Calculated properties

Crystal  Space group  Case  experiment  Functional  Remark  Result
tetragonal caesium lead bromide  -  -  CsPbBr3 (Pnma): hole mass = 0.24 m_e (single crystal, angle-resolved photoelectron spectroscopy)  DFT-PBEsol  -  hole mass (harmonic mean over directions) 0.199 m_e
Li3NbS2Se2  Cmm2  -  -  DFT-PBEsol  doubtful  hole mass (harmonic mean over directions) 1.767 m_e
Cs6H4ClF  C2/m  -  -  optB88-vdW  doubtful  hole mass (harmonic mean over directions) 1.676 m_e
C24H56BiI9N4  P-1  -  -  DFT-PBEsol  doubtful: the cell isn't fully relaxed  hole mass (harmonic mean over directions) 3.285 m_e
SrB2PtO6  R-3  biaxially strained by -3.6% in the (0001) plane  -  DFT (LDA)  -  hole mass (harmonic mean over directions) 2.129 m_e; energy relative to the unstrained cell 19.90 meV/atom; mean in-plane stress, positive in tension -8.008 GPa
Ga4BAs3Sb2  Cm  -  -  optB88-vdW  -  hole mass (harmonic mean over directions) 0.060 m_e
thortveitite (scandium pyrosilicate)  C2/m  at 7.5 GPa  -  DFT-PBEsol  -  hole mass (harmonic mean over directions) 2.677 m_e
AgSr2LiP2  Amm2  -  -  DFT-r2SCAN  -  hole mass (harmonic mean over directions) 0.235 m_e; energy relative to the P-6m2 order -0.253 meV/atom
monoclinic benzene (C6H6)  P21/c  -1.5% biaxial strain in the (001) plane  -  optB88-vdW  doubtful  hole mass (harmonic mean over directions) 2.612 m_e
TiWO5  Cm  -  -  DFT-PBEsol  -  hole mass (harmonic mean over directions) 2.227 m_e
CsGeTaS5  P-1  at 3 GPa  -  DFT-r2SCAN  doubtful  hole mass (harmonic mean over directions) 0.636 m_e
HgCd2BeMg2Te6  Pm  -  -  DFT-r2SCAN  -  hole mass (harmonic mean over directions) 0.289 m_e
Rb2TeCl4Br2  I4/mmm  -  -  optPBE-vdW  -  hole mass (harmonic mean over directions) 1.521 m_e
ilmenite silver metaantimonate  -  -  -  DFT-r2SCAN  doubtful  hole mass (harmonic mean over directions) 1.944 m_e
Cu2BiLaO4  P-3m1  -  -  DFT (LDA)  -  hole mass (harmonic mean over directions) 2.158 m_e
CB4Cl6O  R3m  +4.5% shear strain between [11-20] and [0001]  -  DFT (LDA)  doubtful: the result may have an error that comes from the set-up or the analysis  hole mass (harmonic mean over directions) 5.018 m_e
scheelite-type LuVO4  I41/a  +1.6% biaxial strain in the (001) plane  -  mTASK  doubtful  hole mass (harmonic mean over directions) 2.656 m_e
Al2Ga2PAs3  P3m1  +1% [0001] uniaxial strain  -  PBEsol+D3(BJ)  -  hole mass (harmonic mean over directions) 0.199 m_e; energy relative to the unstrained cell 0.982 meV/atom; uniaxial stress, positive in tension 1.457 GPa
TeOI2  Pmmn  -  -  rev-vdW-DF2  -  hole mass (harmonic mean over directions) 1.087 m_e; shear modulus (Hill average) 9.92 GPa; Young's modulus (Hill average) 24.71 GPa; Poisson's ratio (Hill average) 0.245
FeNb2S6  Cm  -1.6% uniaxial strain along [010]  -  r2SCAN+rVV10  doubtful  hole mass (harmonic mean over directions) 3.453 m_e
CrPtF6  P-1  on the lattice of CuPtF6  -  DFT-r2SCAN  -  hole mass (harmonic mean over directions) 2.091 m_e; shear modulus (Hill average) 29.09 GPa; Young's modulus (Hill average) 73.54 GPa; largest spin moment on one atom 2.442 μB; Poisson's ratio (Hill average) 0.264; longitudinal speed of sound in a polycrystal 3.829 km/s
VLiSe2  R3m  biaxially strained by +1.5% in the (0001) plane  -  DFT-r2SCAN  -  hole mass (harmonic mean over directions) 1.194 m_e; energy relative to the unstrained cell 4.175 meV/atom; mean in-plane stress, positive in tension 2.578 GPa
beryllium selenide  P-3m1  -  -  r2SCAN+D3(BJ)  -  hole mass (harmonic mean over directions) 0.488 m_e
As2S2Se  R-3m  constrained to the Sc2S2Se lattice  -  HLE17  -  hole mass (harmonic mean over directions) 0.752 m_e
YLiO2  P4/nmm  -  -  rev-vdW-DF2  doubtful  hole mass (harmonic mean over directions) 1.865 m_e
NaP3O8  C2/m  -  -  DFT (LDA)  -  hole mass (harmonic mean over directions) 1.601 m_e
C26H8Br2F14N2O4  P-1  -  -  rVV10  doubtful  hole mass (harmonic mean over directions) 4.206 m_e
C6H6INO  P21  at 0.5 GPa  -  r2SCAN+rVV10+SOC  -  hole mass (harmonic mean over directions) 1.665 m_e
CsCl-type baria  -  -  -  DFT-r2SCAN  doubtful  hole mass (harmonic mean over directions) 0.939 m_e
zinc zirconate  R3c  -  -  DFT-r2SCAN  doubtful  hole mass (harmonic mean over directions) 2.934 m_e
wolframite-type gallium orthotantalate  -  biaxially strained by -1% in the (010) plane  -  DFT-HSE06  doubtful  hole mass (harmonic mean over directions) 1.248 m_e
LiBiBaSSe2  Cmcm  -  -  AM05  -  hole mass (harmonic mean over directions) 0.368 m_e